PBE gives Hf4O7Te (Pmm2, orthorhombic) (remark: doubtful: it includes the strain energy of another functional's geometry) an E_form of -3.05 eV per atom.
PBE gives YAg2PS4 (C2/m, monoclinic) (remark: doubtful: it includes the strain energy of another functional's geometry) an E_form of -0.61 eV per atom.
PBE predicts that TaK2SbO6 (Fm-3m, cubic) has an E_form of -2.11 eV per atom.
LDA predicts that ScAuSi (P-6m2) has an E_form of -0.85 eV per atom.
optB88-vdW gives Ti3SSe5 (P3m1, trigonal) an E_form of -1.27 eV per atom.
PW91 gives Pt2Ti2GeSi (P-4m2, tetragonal) an E_form of -0.90 eV per atom.
SevenNet-0 (machine-learned potential) predicts that Co10MoNb (R-3, rhombohedral) has an E_form of -0.06 eV per atom.
SevenNet-0 (machine-learned potential) predicts that NiPt (R-3m, rhombohedral) has an E_form of -0.03 eV per atom. In experiments on NiPt (P4/mmm), the formation enthalpy is -19 kJ/mol (298 K, calorimetry).